First-principles data

- C10H6Br2AuI4N2 [P-1, No. 2]: rev-vdW-DF2 (remark: doubtful: the average over energy may be far from the value at the Fermi level itself, and can even change the other way) density of states within about 0.4 eV of the Fermi energy 0.112 states/eV per atom
- YSc2Al2N5 [C2/m, No. 12], +1% biaxial strain in the (001) plane: hybrid DFT (HSE06) calculated E_g 1.87 eV
- Y2Cu4As5 [I4/mmm, No. 139]: PET-OMAD-S (machine-learned potential) wavenumber of the lowest-lying optical phonon at the Brillouin zone centre (negative if imaginary) 50.19 cm-1
- C5FeO5 [C2/c], at 4 GPa: DD-r2SCANH calculated E_g 6.22 eV
- Heusler TiCu2Al: GAM density of states within about 0.2 eV of the Fermi energy 0.452 states/eV per atom, ⟨v_F⟩ 4.634 10⁵ m/s
- NiRhPdGa [F-43m, No. 216], -1% biaxial strain in the (001) plane: DFT (LDA) density of states within about 0.2 eV of the Fermi energy 1.201 states/eV per atom, ⟨v_F⟩ 1.642 10⁵ m/s, DOS spin polarization near E_F -47.47 %, maximum spin magnetic moment on a single atom 0.443 μB, E_strain 0.799 meV atom⁻¹, ⟨σ_∥⟩ (tension positive) -0.860 GPa
- Sr2ScRuO6 [P4/mmm, No. 123]: DFT (r2SCAN) density of states within about 0.2 eV of the Fermi energy 0.671 states/eV per atom
- TiSn2O6 [P-31m, No. 162]: MACE-MPA-0 (machine-learned potential) mean atomic volume 11.7 Å3/atom
- Cd2Al2S2Se3 [P-3m1, No. 164]: rev-vdW-DF2 effective mass of electrons 0.14 m₀
- ZrGeTe4 [Cmc2_1, No. 36], at 1.5 GPa: rev-vdW-DF2 (remark: doubtful: the gap is so narrow that the bands may be crossed or inverted) calculated E_g 0.10 eV; vs lab value: ZrGeTe4 (Cmc21) at ambient pressure: band gap 0.5 eV (photoresponse onset)
- Ca3In2O6 [I4/mmm, No. 139]: hybrid DFT (HSE06) mean atomic volume 14.6 Å3/atom
- cubic barium zirconate, -2% biaxial strain in the (110) plane: vdW-DF-C09 effective mass of electrons 0.46 m₀
- CuZr2Sb3 [P-4m2, No. 115], +2% biaxial strain in the (001) plane, other dimensions held: DFT-PBEsol average nearest-neighbor distance ⟨d_NN⟩ 2.905 Å, shortest bond length from Zr to its first coordination sphere 2.959 Å, largest Zr–ligand distance in the first coordination shell 3.095 Å
- Bi2GeO5 [Cmc2_1, No. 36]: DFT-PBEsol E_form -1.52 eV per atom
- C16H6Cl2N4 [P21/c]: HSE06+D3(BJ) (remark: without LO-TO splitting) top zone-centre optical mode 3231 cm-1
- InGa6N3As4 [R3m, No. 160]: DFT (r2SCAN) mean atomic volume 18.3 Å3/atom
- CaNi3O4 [Pm-3n, No. 223]: SCAN density of states within about 0.4 eV of the Fermi energy 0.249 states/eV per atom
- Na2LiWO3F3 [R3, No. 146]: DFT (r2SCAN) (remark: doubtful) hole conductivity effective mass (directional harmonic mean) 5.387 m₀
- Mn2Fe3GaS8 [R-3m, No. 166]: DFT (r2SCAN) (remark: doubtful: the cell isn't fully relaxed) maximum spin magnetic moment on a single atom 4.153 μB
- WV2O6 [P4_2/mnm, No. 136], +0.75% uniaxial strain along [100]: DFT-PBEsol mean atomic volume 10.2 Å3/atom; vs lab value: unstrained WV2O6 (P42/mnm): volume 10.55 Å³/atom (diffraction)
- Ti4B3C [Pm-3m, No. 221], on the lattice of Hf4B3C: DFT-PBEsol density of states within about 0.2 eV of the Fermi energy 0.623 states/eV per atom
- PbBeZn2Te4 [P3m1]: hybrid DFT (HSE06) calculated lowest direct bandgap 1.805 eV, hole conductivity effective mass (directional harmonic mean) 0.357 m₀
- CoPdPt [Imm2], on the lattice of CoPdNi: DFT-PBEsol calculated E_g 0.00 eV
- PtPd2Zn6 [C2/m, No. 12], -2.25% biaxial strain in the (001) plane: HISS calculated E_g 0.00 eV
- Pt5NiPdSi2 [I-4m2, No. 119], +1% biaxial strain in the (001) plane, other dimensions held: rMS-RPBEl density of states within about 0.2 eV of the Fermi energy 0.693 states/eV per atom
- CdHg2Zn2Se5 [R3m, No. 160]: DFT-PBEsol Voigt–Reuss–Hill shear modulus 17.86 GPa, E_VRH 48.34 GPa, C11 76.48 GPa, C12 42.85 GPa, C13 39.53 GPa, C33 100.6 GPa
- W3VSe8 [P-6m2, No. 187], +1.6% biaxial strain in the (10-10) plane, other dimensions held: r2SCAN+D3(BJ) magnetic moment 0.08 Bohr magnetons per atom
- MoAu5 [P2/m, No. 10], -1.6% biaxial strain in the (001) plane: DFT-PBEsol unit cell dimension a 4.200 Å, cell parameter along the b axis 3.974 Å, lattice parameter c 6.377 Å, mass per unit volume 17.85 g cm⁻³, average nearest-neighbor distance ⟨d_NN⟩ 2.799 Å, shortest bond length from Mo to its first coordination sphere 2.798 Å
- Ga3AsBi2 [P4/mmm]: hybrid DFT (HSE06) incompressibility 50 GPa
- In5AlP3Sb3 [Amm2, No. 38]: vdW-DF3-opt1 density of states within about 0.4 eV of the Fermi energy 0.383 states/eV per atom
- SrCaPt6Al4 [P6/mmm], on the lattice of SrCaPt6Ga4: PBEsol+SOC (remark: doubtful) density of states within about 0.4 eV of the Fermi energy 0.283 states/eV per atom
- HfZr5C6 [C2/m, No. 12]: DFT-PBEsol mean atomic volume 12.6 Å3/atom